DFT results

formula; symmetry; case; experiment; method; remark; result
orthorhombic LaMnSi2; Cmcm, no. 63; -; -; PBEsol; -; "density 5.78 g/cm³; energy above competing phases 32 meV/atom; states at Fermi level 0.40 per eV per atom"
B1 scandium(III) nitride (100) surface; -; -; -; r²SCAN; -; ionization potential 3.69 eV
tetragonal NdNi2Bi2 (201) surface; P4/nmm, no. 129; spin-restricted; -; r²SCAN; -; work function 3.65 eV
rhombohedral RaSrNI; R-3m, no. 166; -; -; HSE06; -; calculated band gap 2.04 eV
Sb10Se3; R-3m; -; -; r²SCAN+rVV10; -; formation energy -0.09 eV per atom
cubic Ca6ZrSe8; Fm-3m, no. 225; -; -; r²SCAN+rVV10; -; bulk modulus 48 GPa
B20 RhSn; -; -; -; r²SCAN; -; formation energy -0.46 eV per atom
wurtzite ZnO; P63mc; -; shear modulus = 44.2 GPa, Young's modulus = 124 GPa (wurtzite, Voigt average from measured single-crystal stiffnesses); r²SCAN; -; "shear modulus 42 GPa; Young's modulus 115 GPa"
FeC6N2H6S2Cl2; C2/c; -; -; r²SCAN+rVV10; -; "density 2.11 g/cm³; energy above competing phases 281 meV/atom; cohesive energy 4.57 eV/atom"
hexagonal Ti10Ga3Sb3; P-62m, no. 189; -; -; r²SCAN+DMFT at 600 K with a fixed double counting, paramagnetic; -; "paramagnet's gap by DMFT 0.0 eV; mass enhancement by DMFT 1.25; electronic heat capacity coefficient γ by DMFT, per formula unit 33.9 mJ/(mol K²); instantaneous local moment by DMFT 1.636 μB; lasting local moment by DMFT 0.17 μB"
orthorhombic NdNiRu; Imma, no. 74; -; -; r²SCAN; -; volume 17.2 Å³ per atom
orthorhombic CaIr3Si2; Imma, no. 74; -; -; r²SCAN; -; volume 16.1 Å³ per atom
rhombohedral RbScTe2; R-3m, no. 166; -; -; G0W0@r²SCAN; -; "least direct gap by G0W0 from r2SCAN 2.77 eV; excess of the least direct gap over the band gap by G0W0 from r2SCAN 0.62 eV"
β-tellurium(I) iodide; C2/m, no. 12; scheme: MBD, parts: chains; -; HSE06+TS; -; binding energy of chains in HSE06+TS 178 meV/Å
tetragonal dizinc titanate; -; -; volume = 10.81 Å³/atom (diffraction); r²SCAN, at 300 K with vibrations; -; volume at 300 K with vibrations by r2SCAN 10.90 Å³ per atom
chalcopyrite AgInS2; I-42d; (110) surface; -; r²SCAN+rVV10; -; surface energy 0.56 J/m²
monoclinic Tl2CuAsO4; P2_1, no. 4; -; -; r²SCAN+U; -; "shear modulus 9 GPa; Young's modulus 23 GPa"
monoclinic Pb2HfZrO6; Cm, no. 8; -; -; r²SCAN; -; "density 8.93 g/cm³; cohesive energy 6.20 eV/atom"
MAB phase manganese aluminium boride (061) surface; -; -; -; r²SCAN; -; work function 4.39 eV
triclinic MnC4N4H20Te2; P-1, no. 2; -; -; derived from the RPA on the spins' coupling (on r²SCAN+U's orbitals); too small to rank the orders; lead of the best antiparallel order over parallel spins by the RPA 1 meV per magnetic atom
alpha-silver antimony disulfide; C2/c, no. 15; -; density = 5.29 g/cm³ (miargyrite, X-ray density from unit cell); derived from the RPA on the volume (on r²SCAN's orbitals); -; density by the RPA 5.18 g/cm³
YCrO3; Pnma; -; -; HSE06; -; mean altermagnetic splitting in HSE06 0.022 eV
monoclinic AsSeI; P2_1/c, no. 14; -; -; r²SCAN+rVV10; -; calculated band gap 1.58 eV
orthorhombic Sc3S4; Cmmm, no. 65; -; -; r²SCAN; -; formation energy -2.21 eV per atom
TmPt2B; P6222; (10-11) surface; -; r²SCAN; -; surface energy 1.92 J/m²
rhombohedral MgTiN2; R-3m, no. 166; -; -; the RPA on the bulk modulus (on r²SCAN's orbitals); -; bulk modulus by the RPA 208 GPa
orthorhombic Ni2GeP; Pbcm, no. 57; -; -; r²SCAN; -; volume 13.0 Å³ per atom
cubic KLi2Sb; Fm-3m, no. 225; -; -; HSE06; -; calculated least direct gap 2.38 eV
monoclinic Cu2B2Se3S; C2, no. 5; -; -; derived from DFT (r²SCAN); -; band gap of the r2SCAN run from which G0W0 starts 1.65 eV
Mo3Zn2N; P4132; -; -; r²SCANh; -; formation energy -0.18 eV per atom
tetragonal Fe2Ir3; I4/mmm, no. 139; -; -; r²SCAN; -; net magnetic moment 0.00 μB per atom
orthorhombic Ba2OI2; Ibam, no. 72; -; -; r²SCAN; -; "density 4.95 g/cm³; energy above competing phases -40 meV/atom; cohesive energy 4.37 eV/atom"